| Compound | Space group | Method | Cell volume per atom [A^3/atom] | measured |
|---|---|---|---|---|
| AgNbO3 (silver niobate) | Pbcm | DFT-r2SCAN | 12.2 | volume 12.15 Å³/atom (292 K, diffraction) |
| Mg3V2O8 (magnesium orthovanadate) | I-4 | r²SCAN+U | 11.4 | - |
| Cd2Zn5Cl12 | Cm | r²SCAN+rVV10 | 24.7 | - |
| MgIrSn | Fddd | DFT-r2SCAN | 19.0 | - |